DFT results

Within DFT-HSE06, KNiGa2(PO4)3·2H2O(0 0 1) in C2/c (O termination above a half-occupied layer of H and OH, from the bulk band edges) is found to have a VBM depth below vacuum of 8.77 eV.
hexagonal FeSn(0001) (2 Sn termination above Fe3Sn) was studied in DFT-r2SCAN, where its WF equals 4.53 eV. Measurements on FeSn (hexagonal kagome (alternating Fe3Sn and Sn2 layers), P6/mmm) find a work function of 4.1 eV (film, (0001) face, secondary electron cut-off photoemission).
thiospinel CuIr2S4(1 1 1) (a half-occupied layer of Ir termination above Cu) was studied in DFT-r2SCAN, where its WF equals 4.91 eV.
An Al-on-Ti substitution in Lu2 O11 Ti4 in C2/c (8f site at (0.03, 0.48, 0.4), most favorable growth conditions for the defect) was studied in r2SCAN with HSE06 band edges (remark: further charges may be stable), where its formation energy at the VBM for charge state +2 equals 0.36 eV, its formation energy at the VBM for charge state +1 equals 1.20 eV, its formation energy at the VBM for charge state 0 equals 1.87 eV and its formation energy at the VBM for charge state -1 equals 3.00 eV.